Simulation summary

Crystal, Symmetry, System, observed, Method, Remark, Result
AsTe, Fm-3m, -, -, PBEsol, -, V/N 24.9 Å³/atom
NiPtCu6, Fm-3m, -, -, PBE, without LO-TO splitting, top zone-centre optical mode 256 1/cm
NiFe, C2/m, -, "Fe0.5Ni0.5 (alloy, Fm-3m): saturation moment per atom = 1.65 μB (magnetisation)", PBEsol, -, magnetic moment 1.58 μ_B/atom
Nb4AlC3, P6_3/mmc, -, "a = 3.12, c = 24.12 Å (MAX phase), density = 7.06 g/cm³ (theoretical density from lattice parameters)", r2SCAN, -, lattice parameter a 3.142 Å; length of lattice vector c 24.26 Å; density 6.962 g/cm3; average nearest-neighbor distance 2.282 Å; shortest Nb–neighbor distance in the first coordination shell 2.165 Å; longest Nb–X distance (X = first-shell neighbor) 2.255 Å
InGaN2, Pmc2_1, uniaxial strain ∥ [010]: +1.5%, -, GFN1-xTB (tight binding), -, "strain-induced change in total energy 1.086 meV/atom; σ (uniaxial, tension positive) 1.572 GPa"
Ta2NbN3, Cm, +1% equibiaxial strain in (001), -, PBEsol, -, strain-induced change in total energy 4.694 meV/atom; mean in-plane stress (negative in compression) 7.186 GPa
Mn6GaCuN2, Fm-3m, -, -, LDA, -, density 8.213 g/cm3; average nearest-neighbor distance 1.990 Å; lattice parameter a 7.350 Å; ⟨d⟩ from the Cu site to its 12 NNs 2.599 Å
Na2Mn2CS, P4mm, -, -, LAK, -, magnetic moment 0.65 μ_B/atom
W2MoO9, Cmmm, uniaxial strain ∥ [010]: +1.2%, -, PBEsol, doubtful: the gap is so narrow that the bands may be inverted, directionally averaged hole effective mass (harmonic mean) 1.850 mₑ
PdPtSi2, Pmn2_1, +3% equibiaxial strain in (001), -, PW91, -, density of electronic states g(E) within roughly 0.2 eV on either side of the Fermi level 0.242 states/eV per atom
KLiVF6, F-43m, -, -, PET-OMat-S (machine-learned potential), -, bulk modulus B 36 GPa
magnesium selenate, Cmcm, -1.5% equibiaxial strain in (001), -, HSE06@PBE, -, calculated minimum vertical band gap 5.038 eV
MoGaAs, I4mm, -1.6% equibiaxial strain in (110), -, PBE, -, density of electronic states g(E) within roughly 0.2 eV on either side of the Fermi level 0.198 states/eV per atom; mean Fermi velocity ⟨vF⟩ 3.526 10⁵ m/s
WTi3C4, R-3m, +2% equibiaxial strain in (0001), -, SCAN, -, density of electronic states g(E) within roughly 0.2 eV on either side of the Fermi level 0.258 states/eV per atom
Hf5S2Se8, P-3m1, +3% equibiaxial strain in (0001), -, PET-OMat-S+D3(BJ) (machine-learned potential), -, V/N 24.7 Å³/atom
Ga2Al2GeO8, C2/m, 1.5 GPa, -, PBEsol, -, longest Ge–X distance (X = first-shell neighbor) 1.943 Å; ΔV/V0 -0.927 %
copper gallium oxide, R3m, +1.2% equibiaxial strain in (10-10), unstrained CuGaO2 (R-3m): volume = 11.32 Å³/atom (diffraction), LDA, -, V/N 11.5 Å³/atom
AlB3N2As2, Pmm2, -, -, optB86b-vdW, -, calculated energy gap 0.35 eV
indium nitride, P-6m2, -, -, PBE, -, density of electronic states g(E) within roughly 0.2 eV on either side of the Fermi level 0.183 states/eV per atom; mean Fermi velocity ⟨vF⟩ 4.008 10⁵ m/s; energy difference ΔE with respect to the wurtzite phase 572.7 meV/atom
silicon, P6_3/mmc, -, -, r2SCAN, -, density of electronic states g(E) within roughly 0.2 eV on either side of the Fermi level 0.380 states/eV per atom
TiSiO4, P-3m1, at 6 GPa, -, PBE, -, electron effective mass m* 1.25 mₑ
hexagonal gallium nitride, -, 5 GPa, GaN (P63mc) at ambient pressure: volume = 11.52 Å³/atom (diffraction), Tersoff (force field), -, V/N 11.1 Å³/atom
paraelectric antimony sulfoiodide, -, uniaxial strain ∥ [010]: -1.2%, unstrained SbSI (Pnma): volume = 29.73 Å³/atom (diffraction), LDA, -, V/N 27.6 Å³/atom
InCuH2O2, P-4m2, 4 GPa, -, PET-MAD-S 1.6 (machine-learned potential), -, V/N 10.5 Å³/atom